At the HSE06 level, Ga2NiNa3O6 (No. 12) shows a calculated least direct gap of 2.39 eV. According to HSE06, C8H6CrO4 (No. 2) has a calculated least direct gap of 4.14 eV and a calculated band gap with spin-orbit coupling of 4.13 eV. According to GW (G₀W₀@r²SCAN), Ba2PtH6 (Cmce) has a calculated least direct gap of 3.07 eV, a quasiparticle weight at valence top of 0.76, a quasiparticle weight at conduction bottom of 0.80, a calculated band gap with spin-orbit coupling of 2.95 eV and a calculated least direct gap with spin-orbit coupling of 2.97 eV. At the r²SCAN+rVV10 level, Ba3AlS4Br (Pnma) shows a calculated least direct gap of 3.62 eV. According to r²SCAN+rVV10, C16H19NO3S (No. 4) has a calculated least direct gap of 3.28 eV. According to HSE06, FeCuCs2Br6 (No. 139) has a calculated least direct gap of 1.42 eV. According to HSE06, Hg2KCs3F8 (No. 164) has a calculated least direct gap of 4.84 eV, a calculated band gap with spin-orbit coupling of 4.69 eV and a calculated least direct gap with spin-orbit coupling of 4.74 eV. According to HSE06, BiCaSrI (No. 166) has a calculated least direct gap of 2.54 eV, a calculated band gap with spin-orbit coupling of 1.95 eV and a calculated least direct gap with spin-orbit coupling of 2.06 eV. At the HSE06 level, Rb2ZnSe2 (Ibam) shows a calculated least direct gap of 3.20 eV and a calculated band gap with spin-orbit coupling of 3.08 eV. According to r²SCAN+rVV10, Sn2YTlCl8 (No. 2) has a calculated least direct gap of 3.47 eV and a calculated band gap with spin-orbit coupling of 3.31 eV. At the HSE06 level, GaLaF6 (No. 225) shows a calculated least direct gap of 8.95 eV and a calculated band gap with spin-orbit coupling of 8.91 eV. At the HSE06 level, CuNaSe (No. 129) shows a calculated least direct gap of 1.22 eV and a calculated band gap with spin-orbit coupling of 1.17 eV. At the HSE06 level, K2AmF6 (Immm) shows a calculated least direct gap of 3.61 eV. At the HSE06 level, Ti3Gd2Na2O10 (No. 139) shows a calculated least direct gap of 3.67 eV. At the r²SCAN+rVV10 level, KPbTbCl6 (P-31c) (remark: 4f levels left out) shows a calculated least direct gap of 5.08 eV. According to HSE06, LiInSiO4 (Pnma) has a calculated least direct gap of 5.10 eV and a calculated band gap with spin-orbit coupling of 5.08 eV. At the r²SCAN+rVV10 level, SnCu2BaSeS3 (No. 1) shows a calculated least direct gap of 1.12 eV and a calculated band gap with spin-orbit coupling of 1.12 eV. In experiments on SnCu2BaSeS3 (P31), the band gap is 1.8 eV. According to HSE06, AgAsO4 (C2/c) has a calculated least direct gap of 2.79 eV and a calculated band gap with spin-orbit coupling of 2.80 eV. According to HSE06, Na2HI (No. 129) has a calculated least direct gap of 5.05 eV, a calculated band gap with spin-orbit coupling of 4.88 eV and a calculated least direct gap with spin-orbit coupling of 4.89 eV. At the HSE06 level, AgCaAsO4 (No. 82) shows a calculated least direct gap of 3.82 eV and a calculated band gap with spin-orbit coupling of 3.46 eV. According to HSE06, Sr6Se5 (No. 12) has a calculated least direct gap of 0.78 eV and a calculated band gap with spin-orbit coupling of 0.71 eV. According to r²SCAN+U, WGaCdO5 (No. 15) has a calculated least direct gap of 1.75 eV and a calculated band gap with spin-orbit coupling of 1.21 eV. At the HSE06 level, RbZn2(BO3)Cl2 (R32) shows a calculated least direct gap of 5.97 eV and a calculated band gap with spin-orbit coupling of 5.61 eV. When RbZn2(BO3)Cl2 (R32) is measured, the optical gap is 6.26 eV (UV absorption). At the HSE06 level, spinel CdDy2S4 (remark: 4f levels left out) shows a calculated least direct gap of 2.02 eV. Experimentally, it has a band gap of 2.5 eV (spinel).